Simulation summary

monoclinic Nd2Tb4O10 (space group P2/m, No. 10)
functional: r²SCAN
remark: 4f levels left out
theoretical minimum direct band gap: 4.44 eV

rhombohedral Ru2Co15Lu2 (space group R-3m, No. 166)
functional: r²SCAN
bulk modulus: 177 GPa

triclinic BiSi2O4 (space group P-1, No. 2)
functional: r2SCAN+rVV10
total magnetic moment per atom: 0.00 Bohr magnetons per atom

Nb7Ru5In6Sn9 (space group Pmm2), no spin
functional: r²SCAN
ρ: 7.90 g/cm³
crystal binding energy relative to isolated atoms: 4.52 eV per atom
DOS at E_F: 0.448 per eV per atom

trigonal Ti12La12As25 (space group P3, No. 143), nonmagnetic calculation
functional: r2SCAN+rVV10
ρ: 5.90 g/cm³
crystal binding energy relative to isolated atoms: 5.13 eV per atom
DOS at E_F: 0.475 per eV per atom

CrB-type GaSc
functional: r²SCAN
mean atomic volume: 19.9 Å3/atom
experimental value: volume 19.98 Å³/atom (diffraction)

triclinic Si2Sb3 (space group P-1, No. 2)
functional: r2SCAN+rVV10
ρ: 5.13 g/cm³
decomposition energy (negative if stable): 61 meV/atom
crystal binding energy relative to isolated atoms: 3.54 eV per atom
DOS at E_F: 0.08 per eV per atom

Rb2ScInF6 (space group Fm-3m), (110) surface
functional: r²SCAN
remark: perhaps lowered by a distortion
surface energy: 0.13 J/m^2